Computed values

Calculations on Co2AgAl3 (space group P3m1) with PBEsol yield a magnetic moment of 0.52 μ_B/atom.
Calculations on NbF5 (space group P4/n, no. 85) (external pressure of 4.5 GPa) with rev-vdW-DF2 yield an atomic volume of 12.0 A^3/atom. In the lab, NbF5 (C2/m) at ambient pressure shows a volume of 14.72 Å³/atom (diffraction).
With r²SCAN, we obtain for L21 InMnAu2 a lowest zone-center optical phonon frequency (negative if imaginary) of 72.22 cm⁻¹.
Calculations on ScRh4Al3 (space group R-3m, no. 166) with LDA yield an electronic DOS in a window of about ±0.2 eV centered on the Fermi energy of 0.277 states/eV per atom.
Calculations on ordered In0.2Ga0.8As0.2P0.2Sb0.6 (space group P1, no. 1) with SOGGA11-X yield a theoretical electronic band gap of 2.22 eV.
With HSE06, we obtain for LiICl2 (space group P63/mmc, no. 194) (external pressure of 2 GPa) an energy at which optical absorption first reaches 10 per micrometre of 4.385 eV, a power reflection coefficient at 589 nm of 12.12 %, a real part of the complex refractive index at 589 nm of 2.068, an optical extinction coefficient at a wavelength of 589 nm of 0.005, a real part of the complex refractive index at 193 nm of 1.131 and an optical extinction coefficient at a wavelength of 193 nm of 1.123.
With TASK, we obtain for CaIrO3-type MgSiO3 (external pressure of 1.5 GPa) an optical transition energy (median) of 16.55 eV.
With PET-OMat-S (machine-learned potential), we obtain for KCrOsO6 (space group P312) a Hill shear modulus of 23.15 GPa, a VRH Young's modulus of 60.21 GPa, a C11 of 141.5 GPa, a C12 of 75.22 GPa, a C13 of 11.83 GPa and a C33 of 53.92 GPa.
With r²SCAN, we obtain for FeCu2Ga (space group P4/mmm) (remark: doubtful) a formation energy of -0.01 eV atom⁻¹.
With GFN1-xTB (tight binding), we obtain for HfPd8 (space group I4/mmm, no. 139) (uniaxial [001] strain of +3%) an atomic volume of 16.8 A^3/atom.
With PET-MAD-S 1.6 (machine-learned potential), we obtain for BaCdPCl (space group R3m) (on the lattice of BaSrPCl) a Hill shear modulus of 7.89 GPa, a VRH Young's modulus of 19.71 GPa, a C11 of 58.17 GPa, a C12 of 7.34 GPa, a C13 of 1.76 GPa and a C33 of 11.99 GPa.
Calculations on CsAgF6 (space group R-3, no. 148) with HSE06 yield a theoretical direct gap Eg,dir of 3.970 eV.
With HSE06, we obtain for ordered PbCd0.5Zn0.5OS (space group P3m1, no. 156) a theoretical direct gap Eg,dir of 2.883 eV.
Calculations on MnP-type WP (space group Pnma) (+5.4% shear strain between [001] and [100]) with r²SCAN yield a theoretical electronic band gap of 0.00 eV. When unstrained WP (B31, Pnma) is measured, the band gap is 0 eV (a metal, no gap).
Calculations on Ti4TaAl5 (space group P4/mmm, no. 123) with SCAN yield an electronic DOS in a window of about ±0.2 eV centered on the Fermi energy of 0.704 states/eV per atom.
Calculations on GaBiSe2Te (space group P3m1, no. 156) with r2SCAN+D3(BJ) yield a formation energy of -0.36 eV atom⁻¹.
Calculations on MnCo2Ga3 (space group P4/mmm, no. 123) with SevenNet-0 (machine-learned potential) (remark: doubtful: it relaxed to a cell whose proportions differ from the given one's by over 8%) yield an atomic volume of 12.4 A^3/atom.
Calculations on Ta3FeNi (space group Cmme, no. 67) with PBEsol yield an atomic volume of 14.9 A^3/atom.
With SOGGA, we obtain for Ti3HfC3 (space group Cmcm, no. 63) a formation energy of -0.82 eV atom⁻¹.
Calculations on SnMg2F6 (space group P-62m, no. 189) (uniaxial [0001] strain of -0.5%) with PBEsol (remark: without LO-TO splitting) yield a maximum zone-center phonon frequency (no LO-TO splitting) of 456 cm⁻¹.
With r²SCAN, we obtain for Y2NiO4 (space group I4/mmm, no. 139) a magnetic moment of 0.00 μ_B/atom.
With PET-OMat-S+D3(BJ) (machine-learned potential), we obtain for HfSnPtSe6 (space group R3, no. 146) (external pressure of 4 GPa) an atomic volume of 21.8 A^3/atom.
With HSE06, we obtain for Pd3Cu2In2 (space group R-3m) (+1% biaxial strain in the (0001) plane) an electronic DOS in a window of about ±0.2 eV centered on the Fermi energy of 0.293 states/eV per atom, an E(ε) − E(0) of 2.413 meV per atom and an avg. in-plane stress (+ = tension) of 2.445 GPa.
With LDA, we obtain for BaMgF2 (space group R-3m, no. 166) a C33 of 76.27 GPa, a C44 of 20.96 GPa, a ν_VRH of 0.357, a longitudinal wave velocity of the polycrystalline aggregate of 4.658 km s⁻¹, a vt (polycrystal) of 2.199 km s⁻¹ and an elastic-constant Debye temperature TD of 262.5 K.
With PET-MAD-S 1.6 (machine-learned potential), we obtain for Rb3K2CuAsP (space group R-3m, no. 166) (R-3m site ordering, fraction of unlike pairs = 0%) a formation energy of -0.42 eV atom⁻¹.
With MS1, we obtain for CrTe3 (space group P21/m, no. 11) an electronic DOS in a window of about ±0.2 eV centered on the Fermi energy of 0.406 states/eV per atom, a near-EF spin polarization of 8.75 % and a maximum local spin moment of 2.548 μ_B.
Calculations on CrPt12Zn3 (space group P4/mmm, no. 123) (-0.5% biaxial strain parallel to (001)) with PBEsol yield a magnetic moment of 0.12 μ_B/atom.
Calculations on Ti6Si2BC (space group C2/m) (+2% biaxial strain in the (001) plane, other dimensions held) with TM yield an electronic DOS in a window of about ±0.2 eV centered on the Fermi energy of 0.681 states/eV per atom.
Calculations on AgC4N3 (space group Ima2, no. 46) (+1.6% biaxial strain parallel to (010)) with MACE-MPA-0+D3(BJ) (machine-learned potential) yield an E(ε) − E(0) of 2.443 meV per atom and an avg. in-plane stress (+ = tension) of 1.596 GPa.
With MACE-MPA-0+D3(BJ) (machine-learned potential), we obtain for WCl3Br (space group C2/m, no. 12) (external pressure of 1 GPa) an atomic volume of 22.8 A^3/atom.
Calculations on ordered HfTiCdAl0.5Ga0.5 (space group Pmm2, no. 25) with PBEsol yield an electronic DOS in a window of about ±0.4 eV centered on the Fermi energy of 0.802 states/eV per atom.
Calculations on CdTl4P4Se (space group R3m, no. 160) (uniaxial [1-100] strain of +2.4%) with SevenNet-0+D3(BJ) (machine-learned potential) yield an atomic volume of 28.3 A^3/atom.